Simulation summary

| crystal | symmetry | method | volume [A^3/atom] | experimental value |
|---|---|---|---|---|
| FePt<sub>3</sub> | Pmmm, #47 | EAM (force field) | 13.9 | FePt3 (Pm-3m): volume = 14.42 Å³/atom (diffraction) |
| ordered Si<sub>0.5</sub>Sn<sub>0.5</sub> | F-43m, #216 | r²SCAN | 27.4 | - |
| YScSi<sub>2</sub>O<sub>7</sub> | C2, #5 | MACE-MPA-0 (machine-learned potential) | 12.5 | - |
| Cu<sub>2</sub>SO<sub>4</sub> | Fddd, #70 | r2SCAN+D3(BJ) | 12.2 | - |